When γ-Si3N4 (Fd-3m) is calculated with DFT-PBE, the static dielectric constant ε_0 is 12.8. When Si3N4 (phase not stated) is measured, the static permittivity is 7.6 (commercial sintered ceramic (IRBAS)). When BSb (F-43m) is calculated with DFT (LDA), the static dielectric constant ε_0 is 11.7. When orthorhombic tridymite (SiO2) (C2221) ((001) in-plane biaxial strain of +0.75%) is calculated with DFT-PBEsol, the static dielectric constant ε_0 is 3.9. As measured, unstrained SiO2 (amorphous) has a static permittivity of 3.9 (298 K). We ran DFT (LDA) on CsBa2PCl2 (P-6m2) (remark: doubtful) and found that its static dielectric constant ε_0 is 12.6. When orthorhombic PbTiO3 (Amm2) is calculated with DFT-PBEsol (remark: doubtful), the static dielectric constant ε_0 is 201.2. As measured, PbTiO3 (P4mm) has a static permittivity of 200 (ceramic, approximate). When cubic BaHF (F-43m) is calculated with DFT-PBEsol, the static dielectric constant ε_0 is 9.2. When LiScO2 (P41212) is calculated with DFT-PBEsol, the static dielectric constant ε_0 is 7.6. We ran DFT-r2SCAN on hexagonal ScN (P63mc) (using the GaN cell parameters) and found that its static dielectric constant ε_0 is 10.5. Measurements on ScN (Fm-3m) find a static permittivity of 29.5 (film, spectroscopic ellipsometry). We ran DFT-PBE on trigonal YScInN3 (P3m1) and found that its static dielectric constant ε_0 is 50.8. We ran DFT-PBEsol on RbCl (Pm-3m) (+1.2% biaxial strain in the (110) plane) and found that its static dielectric constant ε_0 is 8.2. As measured, unstrained RbCl (Fm-3m) has a static permittivity of 5.1. When HInO2 (Pmn21) (-3.6% biaxial strain in the (001) plane, other dimensions held) is calculated with DFT-PBE, the static dielectric constant ε_0 is 12.5. When trigonal Ga3AlN4 (P3m1) is calculated with DFT-PBEsol, the static dielectric constant ε_0 is 9.9. When 2H-SnS2 is calculated with PBE+D3(BJ), the static dielectric constant ε_0 is 15.8. Measurements on SnS2 (P-3m1) find a static permittivity of 6.2 (along c, infrared reflectivity). When scheelite-type NaO4I (I41/a) (at 3 GPa) is calculated with DFT-PBE, the static dielectric constant ε_0 is 8.9. Experiment gives NaO4I (scheelite structure, I41/a) at ambient pressure a static permittivity of 6.3 (polycrystal, 298 K). When orthorhombic Pb2ZrTiO6 (Pmm2) is calculated with DFT-PBE, the static dielectric constant ε_0 is 144.9. Measurements on PbZr0.5Ti0.5O3 (alloy, P4mm) find a static permittivity of 641 (298 K, capacitance bridge). When vacancy-ordered double perovskite Rb2SnCl6 (Fm-3m) is calculated with DFT-PBEsol, the static dielectric constant ε_0 is 7.8.